Task: estimate the r2SCAN+U result for FeNaO2 (space group Fd-3m).
Answer: maximum atomic magnetic moment μ_max 3.61 μ_B, magnetization 0.00 T and energy gain of the FM state over the most stable alternative spin configuration -429.4 meV per magnetic atom
In the lab, FeNaO2 (R-3m) shows a saturation moment per atom of 1.25 μB (in a saturating field, pulsed-field magnetization to 25 T). In the lab, FeNaO2 (β, Pna21) shows an ordered moment of 4.2 μB (for Fe, 290 K).

Q: What does DFT-HSE06 give for AlPO4 (space group P2_1)?
A: The net magnetic moment μ is 0.00 Bohr magnetons per atom.

Q: What does DFT-r2SCAN give for Mg3Ru5PdSn3 (space group Imm2)?
A: The formation enthalpy is -0.24 eV/atom.

Task: estimate the r2SCAN+rVV10 result for vacancy-ordered double perovskite Rb2TeI6 (space group P4/mnc).
Answer: crystal density 4.59 g/cc, energy relative to the most stable decomposition products -57 meV per atom and E_coh 2.32 eV/atom

Q: What does r2SCAN+rVV10 give for OsC2O2Cl2 (space group C2/c)?
A: The average volume per atom is 17.9 Å3/atom.

Q: What does DFT-PBE give for Eu2SiS4 (space group P2_1/m)?
A: The crystal density is 4.57 g/cc, the energy relative to the most stable decomposition products is 0 meV per atom, the E_coh is 4.49 eV/atom and the N(E_F) is 0.06 per eV per atom.
Measurements on it find a density of 4.563 g/cm³ (monoclinic, 100 K, calculated from X-ray cell).

Task: estimate the r2SCAN+rVV10 result for Ta2S (space group P4/nmm).
Answer: calculated bandgap energy 0.00 eV

Task: estimate the r2SCAN+rVV10 result for Bi4In2CdK2 (space group Cmce).
Answer: formation enthalpy -0.28 eV/atom